With PBEsol, we obtain for orthorhombic ordered Hf0.6Zr0.4N (#71) (uniaxial strain ∥ [010]: -4.5%) a density of states within about 0.2 eV of the Fermi energy of 0.290 states/eV per atom, a ΔE vs. the undeformed cell of 51.58 meV/atom and a stress along the uniaxial loading direction (positive for tension) of -34.56 GPa.

With AM05, we obtain for a sheet of MoSe2 an ionization potential (IP) of 5.3 eV.

With revPBE, we obtain for monoclinic Mn3V3Si2 (#6) (remark: doubtful: it includes the strain energy of another functional's geometry) a ΔE_f of -0.4 eV per atom.

With PBEsol, we obtain for orthorhombic Al3GaInP5 (#44) ((010) plane strained biaxially by +2.4%, remaining dimensions unchanged) an average electron effective mass of 0.37 mₑ.

Calculations on Mo3Ir (Pmm2) with LDA yield a density of states within about 0.2 eV of the Fermi energy of 1.073 states/eV per atom.

With MACE-MPA-0 (machine-learned potential), we obtain for monoclinic GeSi11 (#8) ((001) in-plane biaxial strain of -2.4%) a cell volume per atom of 20 A^3/atom.

With LDA, we obtain for rhombohedral InY3N4 (#166) a ΔE_f of -1.6 eV per atom.

With PBEsol, we obtain for monoclinic GaSc2N3 (#8) a directionally averaged hole effective mass (harmonic mean) of 0.457 mₑ.

Calculations on rhombohedral graphite (C) (#166) (R-3m (form 1) before relaxation) with GFN1-xTB (tight binding) yield a modulus of rigidity (Hill average) of 110.5 GPa, an aggregate Young's modulus Y (VRH) of 275.4 GPa, an elastic stiffness c11 of 1169 GPa, an elastic stiffness c12 of 336.8 GPa, an elastic stiffness c13 of 2.05 GPa and an elastic stiffness c33 of 24.31 GPa. As measured, C (diamond, Fd-3m) has a shear modulus of 530 GPa and a Young's modulus of 1000 GPa (298 K).

Calculations on trigonal AlGa2PAs2 (#156) ((0001) in-plane biaxial strain of -1%) with PBE yield a calculated minimum vertical band gap of 0.871 eV.

With rev-vdW-DF2, we obtain for PtSeTe (P3m1) (-1.2% biaxial strain in the (10-10) plane) a density of states within about 0.2 eV of the Fermi energy of 0.349 states/eV per atom, a ΔE vs. the undeformed cell of 2.397 meV/atom and a mean biaxial stress (tension positive) of -1.389 GPa.

With PW91, we obtain for trigonal ordered Cd0.5Zn0.5Se (#156) (at 6 gigapascals) (remark: without LO-TO splitting) an ω_max(Γ) of 237 cm^-1.

Calculations on rhombohedral AlScO3 (#161) ((0001) in-plane biaxial strain of +0.8%) with PBEsol yield a ΔE vs. the undeformed cell of 1.774 meV/atom and a mean biaxial stress (tension positive) of 3.763 GPa.

With rev-vdW-DF2, we obtain for TaWTe4 (P-6m2) a density ρ of 9.251 g/cm^3, a nearest-neighbor distance averaged over all atoms of 2.770 angstrom, a cell length a of 3.604 angstrom, a c-axis lattice parameter of 13.96 angstrom and a ⟨d⟩ from the Te site to its 3 NNs of 2.770 angstrom.

With MACE-MPA-0+D3(BJ) (machine-learned potential), we obtain for InScZnO4 (R3m) (-3% uniaxial strain along [1-100]) a ΔE vs. the undeformed cell of 4.601 meV/atom and a stress along the uniaxial loading direction (positive for tension) of -3.689 GPa.

Calculations on V2N (I41/amd) with LDA yield a frequency of the lowest Γ-point optical mode (negative values denote imaginary frequencies) of 177.3 cm^-1.

Calculations on 2H-ZnS with PET-OMAD-S (machine-learned potential) yield an elastic stiffness c44 of 29.50 GPa. In the lab, ZnS (P63mc) shows a C44 of 28.6 GPa.

With MS2, we obtain for a 2D sheet of GeS an average electron effective mass of 0.35 mₑ.

With PBE0, we obtain for rhombohedral Pt2Ti2GeSi (#160) ((11-20) in-plane biaxial strain of -1%) a calculated minimum vertical band gap of 2.683 eV.

Calculations on NaAgBr2 (P4/mmm) with r2SCAN yield an average electron effective mass of 0.24 mₑ.

With PBE+D3, we obtain for Cu2O (Pn-3m) (+3% uniaxial strain along [111]) a cell volume per atom of 13 A^3/atom. Measurements on unstrained Cu2O (Pn-3m) find a volume of 12.96 Å³/atom (diffraction).

Calculations on rhombohedral AlInPSb (#160) with PBE yield a cell volume per atom of 28 A^3/atom.

Calculations on half-Heusler PtGdSb with PBEsol yield a frequency of the lowest Γ-point optical mode (negative values denote imaginary frequencies) of 122.1 cm^-1.

Calculations on rock-salt VC (Fm-3m) with SCAN (remark: without LO-TO splitting) yield an ω_max(Γ) of 520 cm^-1.

With PBEsol, we obtain for cubic ZrHfSrBaO6 (#216) a cell volume per atom of 14 A^3/atom.

With PET-OMat-S (machine-learned potential), we obtain for rhombohedral Ga2In2Sb3P (#160) ((0001) in-plane biaxial strain of +2%) a cell volume per atom of 32 A^3/atom.

With r2SCAN, we obtain for orthorhombic TiBaO3 (#38) a calculated energy band gap of 2.9 eV. In the lab, TiBaO3 (P4mm) shows a band gap of 3.05 eV (approximate value).

With r2SCAN, we obtain for rhombohedral Ti2Hf2N3 (#160) a net magnetic moment μ of 0.1 μ_B/atom.

With PBEsol, we obtain for Ba2ZrPbO6 (P4/mmm) (at 8 GPa) a cell volume per atom of 14 A^3/atom.

Calculations on Ti3WNi2Al6 (P2/m) with SCAN yield a density of states within about 0.4 eV of the Fermi energy of 0.528 states/eV per atom.

With LAK, we obtain for rhombohedral RuBiO3 (#161) (strained +6.75% in shear between [0001] and [1-100]) a calculated energy band gap of 0.0 eV.

With PBEsol, we obtain for TiCr3S6 (R3) a density of states within about 0.2 eV of the Fermi energy of 0.379 states/eV per atom and a spin polarization ratio near the Fermi energy of -91.78 %.